{"compound": "MgSc2S4", "space_group": "Fd-3m", "method": "HSE06", "theoretical bandgap energy [eV]": 2.63, "observed": "band gap = 3.0 eV (powder, 300 K, optical)"}
{"compound": "TiTa3C", "space_group": "P21/m", "method": "r2SCAN", "formation energy from the elements [eV/atom]": -0.37}
{"compound": "LiMgZnCoMn2O8", "space_group": "P212121", "system": "element: Li", "method": "r²SCAN+U", "average binding energy per Li atom [eV]": 4.93, "average open-circuit voltage (OCV) for full lithium removal [V]": 4.93, "volume expansion on Li insertion, relative to the empty host [%]": -0.3, "energy above competing phases after complete Li removal [meV per atom]": 72, "maximum strain on full Li extraction [%]": 0.5}
{"compound": "BeSn2N2", "space_group": "P1", "method": "r²SCAN+rVV10", "mass density [g/cc]": 5.92, "energy relative to competing phases [meV per atom]": 90, "energy of cohesion [eV/atom]": 4.42, "density of states at the Fermi energy [per eV per atom]": 0.12}